compound, space group, case, method, result, experiment
CdSnP₂ chalcopyrite, -, "temperature: 300, mass of: Sn, mass: 72.6", "Boltzmann equation in r²SCAN, with Sn's mass set to 72.6", "mean lattice thermal conductivity at 300 K by the Boltzmann equation in r2SCAN, with one element's mass changed 13.30 W/(m K); lattice thermal conductivity in its best direction at 300 K by the Boltzmann equation in r2SCAN, with one element's mass changed 13.36 W/(m K); lattice thermal conductivity in its worst direction at 300 K by the Boltzmann equation in r2SCAN, with one element's mass changed 13.27 W/(m K); ratio of the best direction's lattice thermal conductivity to the worst's at 300 K by the Boltzmann equation in r2SCAN, with one element's mass changed 1.01; mean lattice thermal conductivity with one isotope of each element at 300 K by the Boltzmann equation in r2SCAN, with one element's mass changed 13.73 W/(m K); mean width of the phonons, as a share of their frequency, at 300 K by the Boltzmann equation in r2SCAN, with one element's mass changed 0.60 %", -
KBa₂Nb₃O₉, P3̄m1, -, r2SCAN, "product of λ and the phonons' mean square energy in r2SCAN, with any correction for spin-orbit coupling 467 meV²; logarithmic mean energy of the phonons that couple in r2SCAN, with any correction for spin-orbit coupling 40.3 meV; thermodynamic critical field at 0 K 0 mT", -
Ba₂Ag₂Se₃, C2/m, -, "a photodiode's simulation (drift-diffusion, with HSE06's gap and carriers and r²SCAN+rVV10's spectrum)", bandwidth-efficiency product 0.00 GHz; quantum efficiency at 850 nm 0.00 %, -
MgZn₇O₈, P3m1, -, HSE06, lattice thermal conductivity in its best direction at 300 K by the Boltzmann equation in HSE06 37.05 W/(m K), -
MgCd₂Se₂S, Cmc2₁, "temperature: 300, mass of: Cd, mass: 200.6", "Boltzmann equation in the hybrid HSE06, with Cd's mass set to 200.6", "share of the lattice thermal conductivity that is tunnelling between modes at 300 K by the Boltzmann equation in HSE06, with one element's mass changed 1.00 %; share of the heat-carrying phonons' scattering that is by four-phonon collisions at 300 K by the Boltzmann equation in HSE06, with one element's mass changed 17.0 %; free path beyond which half of the heat is carried at 300 K by the Boltzmann equation in HSE06, with one element's mass changed 227.7 nm; lattice thermal conductivity along a at 300 K by the Boltzmann equation in HSE06, with one element's mass changed 4.23 W/(m K); lattice thermal conductivity along b at 300 K by the Boltzmann equation in HSE06, with one element's mass changed 4.39 W/(m K); lattice thermal conductivity along c at 300 K by the Boltzmann equation in HSE06, with one element's mass changed 4.84 W/(m K)", -
rhombohedral LaGaO3, R-3c, -, HSE06, computed band gap 5.50 eV, LaGaO3 (Pnma): band gap 4.4 eV
Li₆ZnGe₂ (001), C2/m, -, r2SCAN, work function 3.07 eV, -
Hf₂SbO₂, I4/mmm, -, "the Boltzmann equation for a metal (r²SCAN, scaled by Ziman's formula, with PBEsol's spin-orbit correction)", "phonon-limited resistivity at 77 K by Ziman's formula in r2SCAN, with any correction for spin-orbit coupling 4.34 μΩ cm", -
TiOF, P4/mmm, -, r²SCAN+rVV10, volume 10.6 Å³ per atom, -
Sc₆ReO₁₂, R3̄, -, HSE06, computed band gap 1.75 eV, -
B2AsP, I-42d, -, r²SCAN+rVV10, volume 12.6 Å³ per atom, -
ThIr₂Si₂ (103), P4/nmm, -, r2SCAN, work function 4.12 eV, -
Sc₃ZrCu₂, P4/mmm, -, r²SCAN+rVV10, shear modulus 44 GPa; Young's modulus 112 GPa, -
PtAu₇ (211), Fm3̄m, -, r2SCAN, surface energy 1.13 J/m², -
Ba₂YCu₄O₈, Cmmm, -, "r²SCAN, with independent particles", film's extinction coefficient k at 365 nm 0.58; film's refractive index n at 365 nm 1.53, -
Ta2Cr3Al, R-3m, -, r2SCAN, magnetic moment 0.00 μB per atom, -
Mg₂ScSbO₆, R3, temperature: 300, "Boltzmann equation in PET-MAD, on a structure that the potential relaxed and DFT didn't", "mean lattice thermal conductivity at 300 K by the Boltzmann equation in a learned potential 12.39 W/(m K); lattice thermal conductivity in its best direction at 300 K by the Boltzmann equation in a learned potential 12.66 W/(m K); lattice thermal conductivity in its worst direction at 300 K by the Boltzmann equation in a learned potential 11.85 W/(m K); ratio of the best direction's lattice thermal conductivity to the worst's at 300 K by the Boltzmann equation in a learned potential 1.07; mean lattice thermal conductivity with one isotope of each element at 300 K by the Boltzmann equation in a learned potential 12.49 W/(m K); mean width of the phonons, as a share of their frequency, at 300 K by the Boltzmann equation in a learned potential 1.12 %", -
Y₃CBi, Cmmm, -, r2SCAN, ratio of the second-greatest to the greatest of the three principal plasma energies 0.92; share of sunlight that a flat surface absorbs 57 %; plasmonic quality −ε1/ε2 at 1550 nm 0.02; reflectance at 1550 nm 57 %; contrast of the reflectance between polarisations at 1550 nm 2 points, -
τ-Co₂₁Al₂B₆, -, -, r2SCAN, magnetic moment 0.90 μB per atom, -
CsLiCdTe₂, I4̄m2, -, r²SCAN+rVV10, density 5.06 g/cm³; energy above competing phases -48 meV/atom; cohesive energy 2.81 eV/atom, -
La₃PtSi₂, Pnma, -, r2SCAN, formation energy -0.95 eV per atom, -
ZnGa₂S₄, P4̄2m, -, r2SCAN, "electronic permittivity 5.55; lowest optical vibration at Γ 99 cm⁻¹; highest vibration at Γ, with the longitudinal shift 391 cm⁻¹; mean frequency of the polar vibrations 205 cm⁻¹", -
HfNb₂C₂, R3̄m, -, "Meep, on r²SCAN", wire-grid extinction ratio at 248 nm 34.9 dB; wire-grid transmittance at 248 nm 45 %, -
Mn6Co5Ga, Cmmm, -, "r²SCAN+DMFT at 600 K with a fixed double counting, paramagnetic, with an assumed rate for phonons", resistivity at 600 K by DMFT 145 μΩ cm; paramagnet's Seebeck coefficient at 600 K by DMFT 7 μV/K, -